Calculated properties

B6 La1 in Pm-3m, No. 221, +3% shear strain between [110] and [001] by GGA-PBEsol -> near-Fermi-level density of states (DOS, window half-width ≈ 0.2 eV) 0.138 states/eV per atom
rock-salt AgCl, +3% uniaxial strain along [001] by r²SCAN+D4 (remark: without LO-TO splitting) -> highest-frequency Γ mode without LO–TO splitting 135 cm-1 [expt.: unstrained AgCl (Fm-3m): highest zone-centre phonon = 105 cm⁻¹ (290 K, far-infrared reflection)]